Computed values

When a P substitutional on Se in Cd3HgS3Se [Amm2] (1 in 4) is calculated with r2SCAN meta-GGA, the computed widest gap near the Fermi level is 0.608 eV and the computed gap between filled and empty levels is 0.000 eV. We ran HSE06 hybrid DFT on a neutral Te vacancy (next to 1 Hg and 3 Zn) in HgZn3SeTe3 [Amm2] (32-atom cell) and found that its computed widest gap near the Fermi level is 1.194 eV and its computed gap between filled and empty levels is 1.194 eV. We ran HSE06+D3(BJ) on a Se substitutional on Te (site 1 of 3) in ordered MoS1.25Te0.75 [Pm] (1 in 6) and found that its computed widest gap near the Fermi level is 0.991 eV and its computed gap between filled and empty levels is 0.991 eV. When Ba substituting for Rb in CsRbAuCl [R3m] (1 in 7) is calculated with r2SCAN meta-GGA, the computed widest gap near the Fermi level is 2.943 eV and the computed gap between filled and empty levels is 0.000 eV. When an Al substitutional on Sn in I5KSn2 [Fmmm] (1 in 8) is calculated with HSE12, the computed widest gap near the Fermi level is 1.528 eV, the computed gap between filled and empty levels is 1.528 eV, the net spin moment of the cell is 1 μB and the largest spin moment on one atom is 0.351 μB. We ran HSE06 hybrid DFT on a Cs substitutional on Rb in Be2F5Rb [C2] (12.5% Cs) and found that its computed widest gap near the Fermi level is 9.272 eV and its computed gap between filled and empty levels is 9.272 eV. We ran HSE06 hybrid DFT on a Li substitutional on Cd (site 2 of 4) in CdSSeZn [R3m] (1 in 12) (remark: doubtful: the cell isn't fully relaxed) and found that its computed widest gap near the Fermi level is 1.659 eV and its computed gap between filled and empty levels is 0.000 eV. Measurements on Cd0.5Zn0.5S0.5Se0.5 (wurtzite, P63mc) find a band gap of 2.45 eV (film, 300 K, optical transmission). We ran RS-DDH on ordered GaP0.5Sb0.5 [I-42d] and found that its computed widest gap near the Fermi level is 1.328 eV and its computed gap between filled and empty levels is 1.328 eV. When a neutral Zn-on-Al antisite (site 2 of 2) in Al2O6SnZn [R3] (40-atom cell) is calculated with mBEEF, the computed widest gap near the Fermi level is 3.356 eV and the computed gap between filled and empty levels is 0.000 eV. When a neutral N self-interstitial in ordered In0.125Al0.875N [Cm] (32-atom cell) is calculated with DD-r2SCANH (remark: doubtful), the computed widest gap near the Fermi level is 3.002 eV. We ran HSE06 hybrid DFT on AlLiPdZr [F-43m] and found that its computed widest gap near the Fermi level is 1.101 eV and its computed gap between filled and empty levels is 1.101 eV. When Be substituting for Al (site 2 of 3) in Ga2Al3PAs4 [R3m] (1 in 21) is calculated with HSE06 hybrid DFT, the computed widest gap near the Fermi level is 1.970 eV and the computed gap between filled and empty levels is 0.000 eV. We ran HSE06 hybrid DFT on CdHg2Te4Zn [P-42m] and found that its computed widest gap near the Fermi level is 0.860 eV and its computed gap between filled and empty levels is 0.860 eV. When ordered W0.25Mo0.75Se2 [P-6m2] is calculated with r2SCAN+D3(BJ), the computed widest gap near the Fermi level is 0.977 eV and the computed gap between filled and empty levels is 0.977 eV. When a Te substitutional on Hf in cotunnite HfO2 (1 in 8) is calculated with HSE06 hybrid DFT, the computed widest gap near the Fermi level is 4.252 eV and the computed gap between filled and empty levels is 4.252 eV. Experimentally, undoped HfO2 (monoclinic, P21/c) has a band gap of 5.7 eV. We ran DFT-LDA on spinel N4Si3 and found that its computed widest gap near the Fermi level is 3.347 eV and its computed gap between filled and empty levels is 3.347 eV. Experiment gives it a band gap of 4.8 eV (cubic spinel, powder, soft X-ray absorption and emission spectroscopy).